Calculated properties

Ru2GeSi (space group P4/mmm), (110) surface plane, slab thickness = 6.3 Å | DFT (PBEsol) | near-Fermi-level density of states (DOS, window half-width ≈ 0.2 eV): 0.596 states/eV per atom
W2AlN (space group P63/mmc), (10-10) surface, 7.4 Å film | DFT (PBEsol) | near-Fermi-level density of states (DOS, window half-width ≈ 0.2 eV): 0.612 states/eV per atom
ThRhAl (space group P-62m), (10-10) surface, 6.1 Å film | r2SCAN+SOC | near-Fermi-level density of states (DOS, window half-width ≈ 0.2 eV): 0.625 states/eV per atom
MnCo3 (space group Pmmm) | DFT (PBE) | near-Fermi-level density of states (DOS, window half-width ≈ 0.2 eV): 1.558 states/eV per atom | average Fermi velocity: 1.991 10⁵ m/s | spin polarization near the Fermi level: 0.44 % | G_Hill: 112.3 GPa | Young's modulus E in the Hill approximation: 279.1 GPa | largest on-site spin moment: 1.480 μB [lab value: Co0.75Mn0.25 (alloy, Fm-3m): ordered moment = 0.6 μB (for Co, average moment)]
Ni2GeSi (space group P2_1/m) | rev-vdW-DF2 | near-Fermi-level density of states (DOS, window half-width ≈ 0.2 eV): 0.307 states/eV per atom
CuSnO2 (space group P4mm), 2D form, 2-layer-thick film | PBEsol+D3 | near-Fermi-level density of states (DOS, window half-width ≈ 0.2 eV): 0.308 states/eV per atom
WIr, (100)-cut slab, thickness ≈ 11 Å, Ni substituted for the outermost Ir | DFT (PBEsol) | near-Fermi-level density of states (DOS, window half-width ≈ 0.2 eV): 0.780 states/eV per atom
HfTaNbC3 (space group Imm2) | r2SCAN+D3(BJ) | near-Fermi-level density of states (DOS, window half-width ≈ 0.2 eV): 0.277 states/eV per atom
ZrTiGe2 (space group P-6m2), (11-20) surface plane, slab thickness = 4.0 Å | DFT (PBEsol) | near-Fermi-level density of states (DOS, window half-width ≈ 0.2 eV): 1.061 states/eV per atom
Hf3ZrCN (space group Amm2) | DFT (PBE) | near-Fermi-level density of states (DOS, window half-width ≈ 0.2 eV): 0.504 states/eV per atom
Si3C2Ge (space group I-4m2), (100) surface plane, slab thickness = 6.5 Å | DFT (PBEsol) | near-Fermi-level density of states (DOS, window half-width ≈ 0.2 eV): 0.200 states/eV per atom
IrAl, (110)-cut slab, thickness ≈ 11 Å, Ga substituted for the outermost Al | rev-vdW-DF2 | near-Fermi-level density of states (DOS, window half-width ≈ 0.2 eV): 0.323 states/eV per atom